Simulation summary

Crystal  Symmetry  Theory  Remark  E_form [eV/atom]  expt.
ZnYSi  I4_1md  HSE  -  -0.69  -
Y4OS3  Cmmm  HSE  -  -2.28  -
GaIr  P6_3/mmc  GGA-PBEsol  -  -0.13  GaIr (Pm-3m): formation enthalpy -0.4488 eV/atom (298 K, direct synthesis calorimetry)
Ba2Zn  I4/mmm  OFR2  -  -0.14  -
ScGe2SbSe5  Cm  PET-OMat-S (machine-learned potential)  -  -0.61  -
PtNiCo2Zr8  P422  HSE  -  -0.29  -
Y3Al4Ge2  P-62m  HSE  doubtful: it includes the strain energy of another functional's geometry  -0.66  -
Mg2PdNi  P4/mmm  HSE  doubtful: it includes the strain energy of another functional's geometry  -0.50  -